Simulation summary

Crystal	Symmetry	Case	Theory	Result	experiment
Rh2Te	Fm-3m	(210) surface	DFT-PBEsol	work function 4.7 eV	-
tetragonal Ba₃Ta₂O₇	I4/mmm, No. 139	-	DFT (r2SCAN)	spin polarisation of the current, negative for the minority spin 0.00 %; lowest plasma frequency of any direction 1.30 eV; highest plasma frequency of any direction 4.05 eV; resistivity times mean free path 24.1 10⁻¹⁶ Ω m²; resistivity times mean free path, along the best axis 17.0 10⁻¹⁶ Ω m²; resistivity times mean free path, along the worst axis 145.1 10⁻¹⁶ Ω m²	-
tetragonal Nb₂ReO₃(210) slab	P4/mmm, No. 123	-	DFT (r2SCAN)	surface energy 1.6 J/m2	-
trigonal TiAg₇Cd₃Al₃B₄	P3m1, No. 156	spin-orbit: if heavy	phonons alone in r2SCAN, at 300 K	phonon-limited resistivity at 300 K in r2SCAN, with any correction for spin-orbit coupling 16.16 μΩ cm; mean free path of electrons at 300 K in r2SCAN, with any correction for spin-orbit coupling 12.2 nm	-
rhombohedral Zn₂GaO₂N(112̄0) slab	R3m, No. 160	-	DFT (r2SCAN)	ionization energy 5.8 eV	-
rhombohedral Sr₄IrO₆(101̄0) slab	R3̄c, No. 167	-	DFT (r2SCAN)	surface energy 1.1 J/m2	-
AlB2-type niobium diboride	P6/mmm, No. 191	spin-orbit: if heavy	anisotropic Eliashberg theory in r2SCAN	superconducting temperature by anisotropic Eliashberg theory in r2SCAN, with any correction for spin-orbit coupling 13.1 K	-
orthorhombic cesium manganate(VI)	Pnma, No. 62	-	r2SCAN+U	volume 21 Å³/atom	volume = 20.99 Å³/atom (diffraction)